[HISS] ordered PbS0.5Te0.5 (space group C2/m), (001) surface, 21.5 Å thick: theoretical direct gap E_g,dir = 1.052 eV
[sX-LDA] monoclinic hafnia (space group P21/c), (100) surface, 5.0 Å thick: theoretical direct gap E_g,dir = 4.843 eV; vs experiment: bulk HfO2 (monoclinic, P21/c): smallest direct gap = 5.61 eV (powder, 300 K, diffuse reflectance)
[r2SCAN] CaV2O6 (space group C2/c), (001) surface, 11.1 Å film: theoretical direct gap E_g,dir = 3.033 eV
[HISS] HfZrS2Te2 (space group Cm), freestanding sheet, thickness of 2 layers: theoretical direct gap E_g,dir = 0.963 eV
[HSE06] lanthanum scandate (LaScO3) (space group P-6m2): theoretical direct gap E_g,dir = 3.353 eV, directionally averaged hole effective mass (harmonic mean) = 1.481 m_0; vs experiment: LaScO3 (Pnma): band gap = 6.0 eV (onset of optical conductivity)
[HSE06] MgBe2P2 (magnesium beryllium phosphide) (space group P-3m1), (10-11) surface, 14.0 Å thick: theoretical direct gap E_g,dir = 2.360 eV
[rSCAN] Cs2LiIrBr6 (cesium lithium iridium bromide) (space group P-3m1), (11-20) surface, 14.9 Å thick: theoretical direct gap E_g,dir = 1.893 eV
[r²SCAN+D3(BJ)] HfS2Br2 (space group C2/m), freestanding sheet, thickness of 2 layers: theoretical direct gap E_g,dir = 2.063 eV